Computed values

The (001) surface of Co4Pt3 (space group I4/mmm) (12.5 Å film) was studied in DFT-r2SCAN, where its calculated band-gap energy equals 0.00 eV.

Within DFT-r2SCAN, the (100) surface of ZrPd2Cu (space group Pmmn) (4.6 Å film) is found to have a calculated band-gap energy of 0.00 eV.

Within HSE06+D3(BJ), a 2D form of WSSe (space group #51) (N = 4 layers) is found to have a calculated band-gap energy of 1.57 eV. When WSSe (P3m1) is measured, the optical gap is 1.89 eV (film, 1 layer, 4 K, reflectance contrast and photoluminescence).

Within HSE06@PBE, the (110) surface of ZnTe (space group F-43m) (8.6 Å film) is found to have a calculated band-gap energy of 2.64 eV. In the lab, bulk ZnTe (sphalerite, F-43m) shows a band gap of 2.25 eV (at Γ).

A 2D form of WSnS2Te2 (space group #8) (N = 3 layers) was studied in DFT-HSE06, where its calculated band-gap energy equals 0.00 eV.

A 2D form of RhTeCl (space group #12) (N = 2 layers) was studied in HSE06+D3(BJ), where its calculated band-gap energy equals 1.90 eV. In the lab, bulk RhTeCl (C2/m) shows a band gap of 0.7 eV (295 K, transmission EELS excitation onset).

A (110) film of Bi3SbS6 (about 8 Å thick (on the ordered crystal's own axes), with Te for the outermost S) was studied in HSEsol, where its calculated band-gap energy equals 0.88 eV.

The (1 1 0) face of TaWCr2 (space group #225) (4.3 Å thin film) was studied in HSE03+SOC, where its calculated band-gap energy equals 0.00 eV.

The (110) surface of Ru2IrSi3 (space group P4/mmm) (6.3 Å film) was studied in DFT-HSE06, where its calculated band-gap energy equals 0.00 eV.

The (1 0 0) face of BaAg2Bi2 (space group #129) (4.9 Å thin film) was studied in HSE12s, where its calculated band-gap energy equals 0.00 eV.

HfZrSe3Te (space group #12) was studied in HISS, where its calculated band-gap energy equals 0.64 eV.

Within HSE12s, a (001) film of La3Ag2Al4 (about 8 Å thick (on the ordered crystal's own axes), with Mg for the outermost Al) is found to have a calculated band-gap energy of 0.00 eV.

Within DFT-HSE06, Mg2ZrTi (space group #99) is found to have a calculated band-gap energy of 0.00 eV.

The (1 0 0) face of CaPt2AlGe (space group #129) (4.1 Å thin film) was studied in DFT-HSE06, where its calculated band-gap energy equals 0.00 eV.

The (0 1 0) face of AuZn5 (space group #11) (12.0 Å thin film) was studied in HSE12s, where its calculated band-gap energy equals 0.00 eV.

Sn4PtS10 (space group #12) was studied in DFT (LDA), where its calculated band-gap energy equals 1.23 eV.